formula	space group	system	experimental value	functional	remark	result
rutile WO$_2$	-	-	WO2 (monoclinic, P21/c): density = 10.82 g/cm³ (X-ray density)	r²SCAN	-	density 10.77 g/cm³; nearest-neighbor distance averaged over all atoms 1.971 Å; lattice parameter a 4.979 Å; unit cell dimension c 2.686 Å; average distance between W and its 6 nearest neighbours 2.024 Å
Pt-Mn-Ni compound PtMn$_2$Ni$_2$	P4/n, No. 85	2/2 SL	-	PBEsol+DMFT	-	maximum dynamically screened moment of a d shell in the paramagnetic state 1.707 μ_B; highest instantaneous on-site magnetic moment of the d electrons 2.593 μ_B; ratio of the quasiparticle effective mass to the band mass 2.911
Zn$_2$In$_2$As$_2$SeS	Pm, No. 6	1/1 SL	-	HSE06	-	heat of formation -0.56 eV atom⁻¹
Ag$_4$SbBi	F$\bar{4}$3m, No. 216	-	-	HSE06	-	computed energy band gap 0.00 eV
Sn$_2$Sb$_2$O$_4$ICl	Amm2, No. 38	-	-	PBEsol	doubtful: it relaxed to a cell whose proportions differ from the given one's by over 8%	bulk modulus B 44 GPa
zinc-blende HgSe	F$\bar{4}$3m, No. 216	-	Debye temperature = 151 K (from elastic constants, 10 MHz pulse-echo elastic constants)	LDA	-	v$_L$ (polycrystal) 3.056 km/s; v$_t$ (polycrystal) 1.339 km/s; Debye characteristic temperature from elastic data 148.2 K
Ca-Co-Sn compound CaCoSn	P4/nmm, No. 129	-	-	v2-sregTM	-	magnetic moment 0.24 μ_B/atom
Ir-Ni compound IrNi$_3$	Imm2, No. 44	-	-	HSE12s	doubtful: the cells may be in different spin or electronic states, so their differences needn't come from the stated change	magnetic moment 0.66 μ_B/atom
Hf-Cu compound HfCu$_3$	Pm$\bar{3}$m, No. 221	-	-	PET-OMat-S (machine-learned potential)	-	G$_{Hill}$ 25.42 GPa; Hill-averaged Young's modulus 71.25 GPa; elastic stiffness coefficient c$_{11}$ 136.0 GPa; elastic stiffness coefficient c$_{12}$ 113.0 GPa; elastic stiffness coefficient c$_{44}$ 42.88 GPa; highest zone-center phonon frequency of the computed cell 162.3 cm^-1
HfGeN$_2$O	I4mm, No. 107	-	-	PET-OMat-S (machine-learned potential)	-	atomic volume 15.5 Å³/atom
barium calcium tin oxide (BaCa$_2$SnO)	P4/mmm, No. 123	-	-	MACE-MPA-0+D3(BJ) (machine-learned potential)	-	G$_{Hill}$ 32.95 GPa; Hill-averaged Young's modulus 81.69 GPa; elastic stiffness coefficient c$_{11}$ 79.42 GPa; elastic stiffness coefficient c$_{12}$ 47.84 GPa; elastic stiffness coefficient c$_{13}$ 25.45 GPa; elastic stiffness coefficient c$_{33}$ 114.8 GPa
CsRbHfF$_4$Br$_2$	Cm, No. 8	1/1 SL	-	PBEsol	-	heat of formation -2.87 eV atom⁻¹
magnesium manganese molybdenum oxide (MgMnMo$_2$O$_8$)	P$\bar{1}$, No. 2	2/2 SL	-	r2SCAN0	not the ground state	magnetic moment 0.42 μ_B/atom
ordered Ta$_{0.5}$Nb$_{0.5}$Mo$_4$	P4/n, No. 85	2/2 SL	-	r²SCAN	-	DOS within ~0.4 eV of E$_F$ 0.497 states/eV per atom
Rh-Pt-Ag compound RhPtAg	P2/m, No. 10	1/1 SL	-	rMS-RPBEl	-	computed energy band gap 0.00 eV
Zr8MnNi	C2/m	2 + 2 superlattice	-	r²SCAN	-	heat of formation -0.04 eV atom⁻¹
rock-salt KBr	Fm$\bar{3}$m, No. 225	-	volume = 35.94 Å³/atom (diffraction)	LDA	-	atomic volume 32.8 Å³/atom
magnesium mercury cadmium selenide (MgHgCd$_2$Se$_4$)	I$\bar{4}$, No. 82	1/1 SL	-	PBEsol	-	heat of formation -0.62 eV atom⁻¹
ordered MgSe$_{0.5}$S$_{0.5}$	Pca2$_1$, No. 29	2/2 SL	-	PBEsol	-	atomic volume 24.2 Å³/atom
Ni-Sn compound Ni$_2$Sn$_3$	P$\bar{3}$m1, No. 164	-	-	PET-OMat-S (machine-learned potential)	-	elastic stiffness coefficient c$_{44}$ 3.67 GPa; highest zone-center phonon frequency of the computed cell 167.6 cm^-1; Poisson's ratio (Hill) 0.439; v$_L$ (polycrystal) 3.387 km/s; v$_t$ (polycrystal) 1.116 km/s; Debye characteristic temperature from elastic data 140.6 K
CaMgGeSiN4	I-4	1 + 1 superlattice	-	revTPSS	-	reciprocal of the direction-averaged inverse hole effective mass 1.393 mₑ
indium sulfide (In$_2$S)	Cmcm, No. 63	-	-	PBEsol	-	atomic volume 23.9 Å³/atom
Cu-Pd-Au-Sn compound Cu$_2$PdAuSn$_2$	I4mm, No. 107	1/1 SL	-	r2SCAN+SOC	-	DOS within ~0.4 eV of E$_F$ 0.309 states/eV per atom
CsRbCaMgSb$_2$	Pmm2, No. 25	1/1 SL	-	HSE06	-	computed energy band gap 1.73 eV
Au-In compound AuIn	Pnma, No. 62	-	-	HSE12s+SOC	-	DOS within ~0.4 eV of E$_F$ 0.267 states/eV per atom
Ta-W-Co-Cu compound TaWCo$_8$Cu$_2$	P$\bar{4}$m2, No. 115	1/1 SL	-	PET-OMat-S (machine-learned potential)	-	bulk modulus B 191 GPa
BeAlGaTe4	I-4	1 + 1 superlattice	-	BEEF-vdW	-	atomic volume 29.9 Å³/atom
yttrium lutetium germanide (YLuGe$_2$)	Pmma, No. 51	1/1 SL	-	WC	-	DOS within ~0.4 eV of E$_F$ 0.489 states/eV per atom
A15 Nb$_3$Ge	-	-	-	r²SCAN	-	DOS within ~0.4 eV of E$_F$ 1.064 states/eV per atom
NiGe2	Fm-3m	-	-	HSE06	-	computed energy band gap 0.00 eV
In4HgSeS2	P2/m	-	-	r²SCAN	-	DOS within ~0.4 eV of E$_F$ 0.337 states/eV per atom
MnPtSe$_2$S$_2$	Cm, No. 8	1/1 SL	-	rev-vdW-DF2	-	heat of formation -0.46 eV atom⁻¹